{"formula": "ZrNbTe4", "sg": "C2/m", "case": "neutral Zr-on-Nb antisite, 36-atom cell, from the pure elements", "xc": "MACE-MPA-0 (machine-learned potential)", "remark": "doubtful: it includes the strain energy of another functional's geometry", "formation energy [eV]": -1.41}
{"formula": "Hf2TiIrO8", "sg": "#35", "xc": "HISS", "largest local spin magnetic moment μ_spin [μ_B]": 0.633}
{"formula": "ordered CdSe0.75S0.25", "sg": "#215", "xc": "PBEsol", "remark": "doubtful", "one-third of the trace of the high-frequency dielectric tensor": 8.898, "directionally averaged long-wavelength refractive index": 2.983, "observed": "CdSe0.75S0.25 (alloy, P63mc): refractive index 2.38 (film, transmission)"}
{"formula": "BaAlSiF", "sg": "#129", "xc": "PBEsol", "bulk modulus [GPa]": 54}
{"formula": "Ba2Au", "sg": "#164", "case": "Ni(Au), 1 of 9 replaced", "xc": "r²SCAN", "substitutional energy [eV]": 1.97}
{"formula": "cubic Ca2Sn", "sg": "#225", "case": "P(Sn), 1 of 8 replaced", "xc": "TASK", "remark": "doubtful: the moment doesn't fit the electron count, so bands are partly filled on this k-mesh", "cell spin magnetic moment [μ_B]": 0.778, "largest local spin magnetic moment μ_spin [μ_B]": 0.016}
{"formula": "ordered Mg0.25Hg0.75Se0.5Te0.5", "sg": "#35", "case": "As(Se), 1 of 8 replaced", "xc": "r²SCAN", "cell parameter a [angstrom]": 8.954, "lattice parameter b [angstrom]": 8.938, "length of lattice vector c [angstrom]": 6.324, "doped-site bond distance d_avg, averaged over the 4 nearest neighbours [angstrom]": 2.569, "relative change in volume per atom [%]": -0.291}
{"formula": "ordered Cd0.8Hg0.2Se", "sg": "#119", "xc": "HSEsol", "calculated band gap [eV]": 0.95}
{"formula": "K2NaCrH6(110) surface", "sg": "#225", "case": "d_slab = 5.7 Å", "xc": "HSE06", "net magnetic moment μ [μB/atom]": 0.30}
{"formula": "Pb4SnS2Se3(010) surface", "sg": "#8", "case": "d_slab = 8.5 Å", "xc": "HSE06", "calculated band gap [eV]": 1.60}
{"formula": "AgBC4N4", "sg": "#215", "xc": "HSE06", "calculated largest energy gap near the Fermi level [eV]": 6.116, "calculated HOMO-LUMO gap [eV]": 6.116}
{"formula": "LuRhSn", "sg": "#157", "case": "neutral V(Lu), 27-atom cell, μ_i = μ_i(pure element)", "xc": "BEEF-vdW", "remark": "doubtful: it includes the strain energy of another functional's geometry", "formation energy [eV]": 3.00}
{"formula": "Hf2CN", "sg": "#160", "case": "B(C), 1 of 7 replaced", "xc": "r²SCAN", "cell parameter a [angstrom]": 3.521, "length of lattice vector c [angstrom]": 17.09, "doped-site bond distance d_avg, averaged over the 4 nearest neighbours [angstrom]": 2.236, "relative change in volume per atom [%]": 0.840}
{"formula": "CaMg2Cu4", "sg": "#140", "xc": "HISS", "density of states N(E) averaged over approximately E_F ± 0.4 eV [states/eV per atom]": 0.324}
{"formula": "Ti3RhCo5Ir3", "sg": "#10", "xc": "HSE06", "calculated band gap [eV]": 0.00}
{"formula": "ErSnGe", "sg": "#63", "xc": "r²SCAN+SOC", "net magnetic moment μ [μB/atom]": 0.95}